DFT results

## C14 Ru2Gd
PET-OMATPES (a learned potential that was trained on r²SCAN), at its own relaxed structure and not DFT's results
E_form: -0.3 eV/atom
lab value: formation enthalpy = -65.1 kJ/mol, or -0.2249 eV/atom (powder, direct synthesis calorimetry)

## strontium lithium nitridoaluminate (space group P-1, No. 2)
r²SCANh results
E_form: -1.4 eV/atom

## NaLuS2 (space group R-3m)
revPBE results
E_form: -1.8 eV/atom

## Mn2BaSb2 (space group I4/mmm, No. 139)
PBE0 results
E_form: -0.8 eV/atom

## titanium aluminum carbide 312 MAX phase
vdW-DF3-opt2 results
E_form: -0.8 eV/atom

## cubic perovskite barium iridate
B3LYP results
E_form: -1.6 eV/atom

## alpha-tungsten hexachloride
vdW-DF2 results
E_form: -1.1 eV/atom
lab value: formation enthalpy = -602.5 kJ/mol (298 K)

## antimony selenoiodide (space group Pnma, No. 62)
HSEsol results
E_form: -0.4 eV/atom
lab value: formation enthalpy = -22.3 kcal/mol (vapour pressure measurement)

## dithallium tritelluride (space group Cc, No. 9)
HSE06 results
E_form: -0.2 eV/atom
lab value: Tl2Te3 (C2/c): formation enthalpy = -90.2 kJ/mol (at 298 K, by electromotive force measurements)

## spinel mercury chromium selenide
BEEF-vdW results
E_form: -0.4 eV/atom

## β-brass (CuZn) (space group Pm-3m)
SCAN results
E_form: -0.1 eV/atom
lab value: formation enthalpy = -23 kJ/mol

## Pb2RbCl5 (space group P2_1/c, No. 14)
PBEsol results
E_form: -1.4 eV/atom

## lithium tungsten oxide (space group R-3, No. 148)
HSE06+D3 results
E_form: -2.3 eV/atom
lab value: formation enthalpy = -1603 kJ/mol, or -2.373 eV/atom

## cadmium(II) chloride (space group R-3m, No. 166)
BLYP results
remark: it relaxed far from the starting structure
E_form: -1.1 eV/atom
lab value: formation enthalpy = -93.6 kcal/mol (CdCl2 type, 298 K)

## cesium manganese tribromide (space group P6_3/mmc, No. 194)
r²SCANh results
E_form: -1.7 eV/atom

## dolomite calcium magnesium carbonate
r²SCAN results
E_form: -2.3 eV/atom
lab value: formation enthalpy = -2326.3 kJ/mol (dolomite, 298 K)